Computed values

Task: estimate the rigid-ion Morse (force field) result for MgZnO2 [P-4m2].
Answer: volume 11.9 Å³/atom

Task: estimate the MACE-MPA-0 (machine-learned potential) result for ScBSb2 [P3m1] (remark: doubtful: it relaxed to a cell whose proportions differ from the given one's by over 8%).
Answer: elastic constant C11 93.79 GPa, elastic constant C12 44.08 GPa, elastic constant C13 46.98 GPa, elastic constant C33 148.2 GPa and elastic constant C44 -7.95 GPa

Task: estimate the optB88-vdW result for HfMoSe3Te [P3m1].
Answer: density of states within about 0.2 eV of the Fermi level 0.307 states/eV per atom

Task: estimate the GGA-PBEsol result for ScGaAl2N4 [P4mm] (-1% uniaxial strain along [100]).
Answer: theoretical smallest direct gap 0.654 eV

Q: What does rev-vdW-DF2 give for Mo4SSe7 [P3m1] (+1% biaxial strain in the (0001) plane)?
A: The hole mass (harmonic mean over directions) is 1.086 m_e, the energy relative to the unstrained cell is 2.518 meV/atom and the mean in-plane stress, positive in tension is 2.121 GPa.

Q: What does GGA-PBE give for TaNbRu2 [I4/mmm] (at 7.5 GPa)?
A: The density of states within about 0.2 eV of the Fermi level is 1.069 states/eV per atom and the mean Fermi velocity is 4.188 10⁵ m/s.

Task: estimate the PET-MAD-S 1.6 (machine-learned potential) result for hcp ruthenium (at 2 GPa) (remark: without LO-TO splitting).
Answer: highest zone-center phonon 234 cm-1

Task: estimate the GFN1-xTB (tight binding) result for bcc platinum.
Answer: energy relative to the fcc structure 10.20 meV/atom

Q: What does LDA give for CuNi3Sn2Bi [Cm] (remark: doubtful: it includes the strain energy of another functional's geometry)?
A: The formation energy is -0.07 eV/atom.

Q: What does r²SCAN give for Mn3FePd3Ni [Imm2] (remark: not the ground state)?
A: The magnetic moment is 2.14 μB/atom.

Q: What does GGA-PBEsol give for a two-dimensional structure of TiZrNTe2?
A: The density of states within about 0.2 eV of the Fermi level is 0.374 states/eV per atom.

Task: estimate the PBE0@PBE result for zircon-type yttrium arsenate (+0.8% uniaxial strain along [100]).
Answer: theoretical band gap 6.38 eV

Task: estimate the SevenNet-0 (machine-learned potential) result for AlBSF4 [F-43m].
Answer: formation energy -1.74 eV/atom

Task: estimate the r²SCAN result for Mg3SeTe2 [P3m1].
Answer: electron effective mass 0.23 m_e

Task: estimate the LDA result for In5GaP6 [Pm] (-3% uniaxial strain along [010]).
Answer: energy relative to the unstrained cell 6.855 meV/atom and uniaxial stress, positive in tension -3.057 GPa

Q: What does PBE+D3(BJ) give for Ga2TeSe [Cm] (+4.5% shear strain between [100] and [010])?
A: The theoretical band gap is 0.00 eV.
As measured, GaTe0.5Se0.5 (alloy, monoclinic, C2/m) has a band gap of 1.8 eV (nanostructure, photoluminescence).

Task: estimate the revPBE result for NiPd2Zn [P4/mmm].
Answer: lowest optical phonon at the zone centre (negative if imaginary) 19.70 cm⁻¹

Q: What does GGA-PBEsol give for Sc6InN7 [R-3m] (-3% biaxial strain in the (0001) plane)?
A: The volume is 10.9 Å³/atom.

Q: What does GGA-PBE give for Al2AsBi [P3m1] (remark: doubtful: the k-mesh, or the interpolation on it, may be too coarse)?
A: The shear modulus (Hill average) is 23.79 GPa, the Young's modulus (Hill average) is 61.49 GPa, the elastic constant C11 is 81.08 GPa, the elastic constant C12 is 41.76 GPa, the Poisson's ratio (Hill average) is 0.292 and the longitudinal speed of sound in a polycrystal is 4.028 km/s.

Q: What does GGA-PBEsol give for Hf3P2S3 [P-62m] (+2.4% uniaxial strain along [11-20])?
A: The mean transverse strain is -0.657 %.

Task: estimate the GGA-PBE result for CsSrBr3 (cesium strontium bromide) [Pnma] (+3% biaxial strain in the (001) plane, other dimensions held).
Answer: theoretical smallest direct gap 4.326 eV

Q: What does LDA give for Ga2PAs [Cm]?
A: The theoretical smallest direct gap is 1.051 eV.
In the lab, GaP0.5As0.5 (alloy, F-43m) shows a smallest direct gap of 2.04 eV (polycrystal, 1e+17 carriers per cm³, 300 K, electroreflectance).

Task: estimate the GFN1-xTB (tight binding) result for WS2 (tungsten disulfide) [P63/mmc].
Answer: volume 17.1 Å³/atom
Experimentally, it has a volume of 17.68 Å³/atom (diffraction).

Q: What does LDA give for CaSrTi2O6 [P4/mmm] (at 12 GPa)?
A: The theoretical band gap is 1.94 eV.